hybrid DFT (HSE06) gives Cr₂S₃ [R3̄c, #167] a calculated bandgap of 1.45 eV. When Cr2S3 (R-3) is measured, the band gap is 0.98 eV (powder, UV-Vis absorption).
hybrid DFT (HSE06) predicts that TiZn₃ [P6₃/mmc, #194] has a calculated bandgap of 0.00 eV.
HLE17 gives BaCu₂O₂ [I4₁/amd, #141] (+1.5% shear deformation between [100] and [001]) a calculated bandgap of 2.45 eV.
DFT-PBEsol gives rhombohedral perovskite LaAlO₃ (-4.5% equibiaxial strain in (0001)) a calculated bandgap of 3.27 eV. Experimentally, unstrained LaAlO3 (perovskite, R-3c) has a band gap of 5.6 eV.
hybrid DFT (HSE06) predicts that KNaCdS₂ [P2/c, #13] has a calculated bandgap of 2.67 eV.
r2SCAN0 predicts that ScGaAl₂N₄ [P3m1, #156] has a calculated bandgap of 5.07 eV.
hybrid DFT (HSE06) gives Sc₂SnSe₄ [C2/m, #12] a calculated bandgap of 0.71 eV.
DD-RSH-CAM predicts that 2H-CuAlO2 [P63/mmc] has a calculated bandgap of 4.27 eV.
DD-PBE0 gives 2H-SnS2 [P-3m1] (-3% uniaxial strain along [1-100], other dimensions held) a calculated bandgap of 2.07 eV. When unstrained SnS2 (P-3m1) is measured, the band gap is 2.2 eV (298 K, direct).
hybrid DFT (HSE06) predicts that ordered In₀.₅Al₀.₅Sb [R3m, #160] (+1.5% equibiaxial strain in (0001)) has a calculated bandgap of 0.97 eV.
HISS gives CuSbS [Pnma, #62] a calculated bandgap of 1.04 eV.
OFR2 predicts that orthorhombic MoB (ε_biax = +1% in the (010) plane, all other strains zero) has a calculated bandgap of 0.00 eV. Measurements on unstrained MoB (β, Cmcm) find a band gap of 0 eV (metallic, no gap).
DFT-PBEsol gives Sr₃N₂ [C2/m, #12] a calculated bandgap of 0.74 eV.
hybrid DFT (HSE06) predicts that ZnS [R3m, #160] (+3% equibiaxial strain in (0001)) has a calculated bandgap of 3.00 eV. As measured, unstrained ZnS (phase not stated) has a band gap of 3.6 eV (300 K).
DFT (r2SCAN) predicts that NiAu₂Zn [P4/mmm, #123] has a calculated bandgap of 0.00 eV.
HSE06+D3(BJ) predicts that ZrSn₂S₅Se [P3m1, #156] has a calculated bandgap of 1.08 eV.